Calculated properties

CrHfCN [P4/mmm] was studied in DFT (PBEsol) (remark: without LO-TO splitting), where its top zone-centre optical mode equals 660 cm^-1.
Within PET-MAD-S 1.6 (machine-learned potential), TaSi₄C₅ [#44] (remark: without LO-TO splitting) is found to have a top zone-centre optical mode of 862 cm^-1.
Measurements on unstrained GaAs (F-43m) find a highest zone-centre phonon of 267.5 cm⁻¹ (zone-centre TO phonon). zinc-blende gallium monoarsenide (-0.8% biaxial strain in the (001) plane) was studied in DFT (PBE) (remark: without LO-TO splitting), where its top zone-centre optical mode equals 256 cm^-1.
α-caesium lead triiodide [#221] was studied in DFT (PBE) (remark: without LO-TO splitting), where its top zone-centre optical mode equals 67 cm^-1.
Within DFT (PBE), ordered CuIn₀.₅Ga₀.₅O₂ [#164] (-2.4% biaxial strain in the (0001) plane) (remark: without LO-TO splitting) is found to have a top zone-centre optical mode of 699 cm^-1.
NbTi₃O₈ [#25] was studied in MACE-MPA-0 (machine-learned potential) (remark: without LO-TO splitting), where its top zone-centre optical mode equals 799 cm^-1.
ScAlN2 [P4/mmm] was studied in PET-OMat-S (machine-learned potential) (remark: without LO-TO splitting), where its top zone-centre optical mode equals 630 cm^-1.
niobium(IV) selenide (NbSe₂) [#166] was studied in r2SCAN+rVV10 (remark: without LO-TO splitting), where its top zone-centre optical mode equals 309 cm^-1.
ordered InAs₀.₇₅P₀.₂₅ [#215] (+2.4% biaxial strain in the (001) plane, other dimensions held) was studied in GFN1-xTB (tight binding) (remark: without LO-TO splitting), where its top zone-centre optical mode equals 295 cm^-1.
In experiments on MnF2 (P42/mnm), the highest zone-centre phonon is 476 cm⁻¹ (rutile, single crystal, 298 K, B2g, highest Raman-active mode; infrared modes not listed, Raman scattering). rutile manganous fluoride was studied in LDA+U (remark: not the ground state; without LO-TO splitting), where its top zone-centre optical mode equals 498 cm^-1.
Within DFT (PBEsol), PbTi₂GeO₆ [#99] (remark: without LO-TO splitting) is found to have a top zone-centre optical mode of 791 cm^-1.
InGa2ScN4 [P3m1] (+1% uniaxial strain along [0001]) was studied in DFT (PBEsol) (remark: without LO-TO splitting), where its top zone-centre optical mode equals 673 cm^-1.
Measurements on unstrained BN (hexagonal, P63/mmc) find a highest zone-centre phonon of 1370 cm⁻¹ (Lorentz oscillator parameters from literature infrared data). Within rev-vdW-DF2, h-boron nitride [#194] (-2% biaxial strain in the (0001) plane) (remark: without LO-TO splitting) is found to have a top zone-centre optical mode of 1459 cm^-1.
Within DFT (PBE), Y2GaAlN4 [P3m1] (at 3 GPa) (remark: without LO-TO splitting) is found to have a top zone-centre optical mode of 762 cm^-1.
Within rev-vdW-DF2, a 2D sheet of indium(II) sulfide (InS) (remark: without LO-TO splitting) is found to have a top zone-centre optical mode of 284 cm^-1.
BaLa₂HfO₆ [#14] was studied in MACE-MPA-0 (machine-learned potential) (remark: without LO-TO splitting), where its top zone-centre optical mode equals 630 cm^-1.
Within DFT (PBEsol), Ba₂ZnN₂ [#139] (-1% biaxial strain in the (100) plane) (remark: without LO-TO splitting) is found to have a top zone-centre optical mode of 656 cm^-1.
Within EAM (force field), Ni₃Cu₄Al₅ [#35] (remark: without LO-TO splitting) is found to have a top zone-centre optical mode of 327 cm^-1.
As measured, unstrained ZnO (P63mc) has a highest zone-centre phonon of 551.7 cm⁻¹ (single crystal, 10 K, inelastic neutron scattering). zincite (zinc monoxide) (+1.2% uniaxial strain along [0001]) was studied in CHGNet 0.3.0 (machine-learned potential) (remark: without LO-TO splitting), where its top zone-centre optical mode equals 484 cm^-1.
RuAl₂ [#139] (+2% uniaxial strain along [100], other dimensions held) was studied in SevenNet-0 (machine-learned potential) (remark: without LO-TO splitting), where its top zone-centre optical mode equals 333 cm^-1.
Within SevenNet-l3i5 (machine-learned potential), MnRu2CoGe2 [P3m1] (remark: without LO-TO splitting) is found to have a top zone-centre optical mode of 247 cm^-1.
Within PET-OMAD-S+D3(BJ) (machine-learned potential), Sn₃SSe₅ [#146] (remark: without LO-TO splitting) is found to have a top zone-centre optical mode of 277 cm^-1.
Within PET-OMat-S (machine-learned potential), Mn2PI [R-3m] (remark: without LO-TO splitting) is found to have a top zone-centre optical mode of 384 cm^-1.
Ga4TeSeS2 [P3m1] was studied in DFT-LDA (remark: without LO-TO splitting), where its top zone-centre optical mode equals 339 cm^-1.
Experiment gives unstrained C (diamond, Fd-3m) a highest zone-centre phonon of 1332 cm⁻¹ (single crystal, Raman). carbon (C) [#227] (+1.2% biaxial strain in the (001) plane) was studied in PET-MAD-S 1.6 (machine-learned potential) (remark: without LO-TO splitting), where its top zone-centre optical mode equals 1252 cm^-1.
Cu₄PtNi₂Al [#166] was studied in EAM (force field) (remark: without LO-TO splitting), where its top zone-centre optical mode equals 309 cm^-1.
Within MACE-MPA-0 (machine-learned potential), ordered GaP₀.₂₅As₀.₅Sb₀.₂₅ [#25] (remark: without LO-TO splitting) is found to have a top zone-centre optical mode of 326 cm^-1.
BaAlSi [P-6m2] (-1.5% biaxial strain in the (0001) plane, other dimensions held) was studied in AM05 (remark: without LO-TO splitting), where its top zone-centre optical mode equals 449 cm^-1.
Within PET-OMat-S (machine-learned potential), YAu₂Tl [#225] (at 1 GPa) (remark: without LO-TO splitting) is found to have a top zone-centre optical mode of 99 cm^-1.
aluminum orthotantalate (AlTaO₄) [#12] was studied in DFT (PBEsol) (remark: without LO-TO splitting), where its top zone-centre optical mode equals 943 cm^-1.
Within PET-OMat-S (machine-learned potential), InGaAlSb₃ [#44] (+2% biaxial strain in the (100) plane, other dimensions held) (remark: without LO-TO splitting) is found to have a top zone-centre optical mode of 294 cm^-1.
Within DFT (PBEsol), AlBNSb [R3m] (remark: without LO-TO splitting) is found to have a top zone-centre optical mode of 806 cm^-1.